Q: What does PET-OMAD-S (machine-learned potential) give for Zr3Ti3Zn2Si (space group P-62m)?
A: The Hill-averaged shear modulus GH is 32.32 GPa, the VRH Young's modulus is 87.85 GPa, the c11 is 150.8 GPa, the c12 is 64.62 GPa, the c13 is 97.17 GPa and the c33 is 115.2 GPa.

Q: What does DD-PBE0 give for orthorhombic LaGaO3 (space group Pnma)?
A: The calculated minimum direct band gap is 6.014 eV.
When it is measured, the band gap is 4.4 eV.

Task: estimate the DD-r2SCANH result for Li2ReBr6 (space group R-3) (remark: not the ground state).
Answer: calculated energy gap 3.5 eV

Task: estimate the TPSS result for Sc2AsS (space group C2/m).
Answer: density of electronic states g(E) within roughly 0.4 eV on either side of the Fermi level 0.403 states/eV per atom

Q: What does RPA@r2SCAN give for Cs2Na3LiF6 (space group C2)?
A: The ΔE_mix vs. Immm CsNa2F3 and Immm CsLi2F3 is 7.1 meV atom⁻¹.

Task: estimate the DFT-HSE06 result for KLi2LaAs2 (space group C2/m).
Answer: atomic volume 25 Å³ per atom

Q: What does r2SCAN+SOC give for Hf4RhAu (space group P4/mmm)?
A: The density of electronic states g(E) within roughly 0.2 eV on either side of the Fermi level is 0.524 states/eV per atom.

Task: estimate the optB88-vdW result for Mn5Fe3 (space group R32).
Answer: magnetic moment per atom 1.3 μB/atom

Task: estimate the DD-r2SCANH+SOC result for CuCdAlSe3 (space group Cm).
Answer: calculated energy gap 1.5 eV

Q: What does DFT-PBEsol give for ScInAl2N4 (space group P-4m2)?
A: The enthalpy of formation is -1.1 eV atom⁻¹.

Q: What does MACE-MPA-0 (machine-learned potential) give for Pt7Cu (space group Fm-3m)?
A: The enthalpy of formation is -0.1 eV atom⁻¹.

Task: estimate the DFT-r2SCAN result for KTaAs2 (space group I-42d) (remark: doubtful).
Answer: average ε∞ 11.64 and polarization-averaged long-wavelength refractive index 3.412

Task: estimate the HSEsol result for LaAuZnGa2 (space group I-4m2) (with the lattice vectors of LaCuZnGa2).
Answer: lowest zone-centre optic mode frequency (negative when imaginary) 48.48 cm-1

Q: What does DFT-HSE06 give for Ta2MoAu (space group Fm-3m)?
A: The density of electronic states g(E) within roughly 0.2 eV on either side of the Fermi level is 0.522 states/eV per atom, the mean Fermi velocity ⟨vF⟩ is 4.995 10⁵ m/s, the Hill-averaged shear modulus GH is 45.71 GPa, the VRH Young's modulus is 128.6 GPa, the c11 is 245.7 GPa and the c12 is 221.2 GPa.

Task: estimate the DFT-HSE06 result for YGa (space group Cmcm) (with the lattice vectors of YSi).
Answer: calculated energy gap 0.0 eV

Q: What does PBEsol+SOC give for Ta2Ti2CN3 (space group P3m1) (with the lattice vectors of Ta2W2CN3)?
A: The calculated energy gap is 0.0 eV.

Q: What does DFT-HSE06 give for RbGaH (space group R-3m) (with the lattice vectors of KGaH)?
A: The density of electronic states g(E) within roughly 0.2 eV on either side of the Fermi level is 0.035 states/eV per atom.

Task: estimate the rev-vdW-DF2 result for Pb3STe2 (space group Imm2) (with the lattice vectors of Hg3STe2).
Answer: density of electronic states g(E) within roughly 0.2 eV on either side of the Fermi level 0.134 states/eV per atom

Task: estimate the GW (G0W0@HSE06) result for BaSiP2O8 (space group C2/m) (at 1.5 GPa).
Answer: calculated minimum direct band gap 8.814 eV

Task: estimate the SevenNet-l3i5 (machine-learned potential) result for ordered Sn0.5Si0.5PbO4 (space group Immm).
Answer: atomic volume 12 Å³ per atom

Q: What does DFT-PBEsol give for Zr3TiV2C6 (space group P3m1)?
A: The density of electronic states g(E) within roughly 0.4 eV on either side of the Fermi level is 0.357 states/eV per atom, the Hill-averaged shear modulus GH is 172.7 GPa, the VRH Young's modulus is 424.8 GPa, the c11 is 478.4 GPa, the c12 is 141.9 GPa and the c13 is 162.0 GPa.

Task: estimate the DFT-PBEsol result for ordered Mg0.5Cd0.5F2 (space group I41md).
Answer: effective mass of electrons 0.49 m_e

Task: estimate the DFT-PBEsol result for CsYIn2Br5Cl (space group P1).
Answer: enthalpy of formation -1.5 eV atom⁻¹

Task: estimate the DFT-r2SCAN result for LaPd4Zn (space group Cmmm) (-1.5% biaxial strain in the (100) plane).
Answer: density of electronic states g(E) within roughly 0.2 eV on either side of the Fermi level 0.317 states/eV per atom, strain energy per atom 5.360 meV atom⁻¹ and mean in-plane stress σ∥ (positive = tensile) -3.206 GPa